First-principles data

Formula & Space group & Case & Method & Remark & Result & measured \\
\hline
AcAg2BS4 & I222 & -3.6% uniaxial strain along [100] & DFT-HSE06 & without LO-TO splitting & highest phonon wavenumber at q = 0 (without LO–TO splitting) 661 1/cm & - \\
HfMgK$_2$Te$_4$ & I$\bar{4}$2m, #121 & - & DFT-PBEsol & - & static relative permittivity 10 & - \\
Co$_4$MoTa & F$\bar{4}$3m, #216 & - & r2SCAN+rVV10 & doubtful: a missing or small moment may come from starting with too little spin, or none & ΔH$_f$ 0.1 eV atom⁻¹ & - \\
Sc$_2$CSb & P6$_3$/mmc, #194 & - & HISS & - & lowest Γ-point phonon frequency excluding acoustic modes (imaginary reported as negative) 62.19 1/cm & - \\
antiperovskite Cu$_3$PdN & - & - & r2SCAN+rVV10 & - & density of states within about 0.2 eV of the Fermi energy 0.085 states/eV per atom & - \\
zinc-blende AlP & F-43m & - & DFT-HSE06 & doubtful: it includes the strain energy of another functional's geometry & ΔH$_f$ -0.7 eV atom⁻¹ & formation enthalpy -164.4 kJ/mol (cubic, 298 K) \\
Ga3AlN2P2 & Cm & -0.75% uniaxial strain along [010] & B1WC & - & calculated band gap E$_g$ 0.9 eV & - \\
ScSI & R$\bar{3}$m, #166 & - & HSE06+D3(BJ) & - & calculated E$_g$^dir 2.851 eV & - \\
Pb$_5$SSe$_3$Te & I4mm, #107 & -0.75% uniaxial strain along [001] & DFT-r2SCAN & - & mean atomic volume 30 A^3/atom & - \\
zinc blende ZnTe & - & +0.8% uniaxial strain along [111] & PBEsol+D3(BJ) & - & mean atomic volume 27 A^3/atom & unstrained ZnTe (F-43m): volume 28.22 Å³/atom (diffraction) \\
Ti$_2$N & P$\bar{3}$m1, #164 & - & HSE03 & - & density of states within about 0.2 eV of the Fermi energy 0.777 states/eV per atom; average Fermi velocity 2.768 10⁵ m/s & - \\
Hf$_2$Si & P6$_3$/mmc, #194 & - & RPA@r2SCAN & - & ΔH$_f$ -0.4 eV atom⁻¹ & Hf2Si (I4/mcm): formation enthalpy -0.65 eV/atom (298 K) \\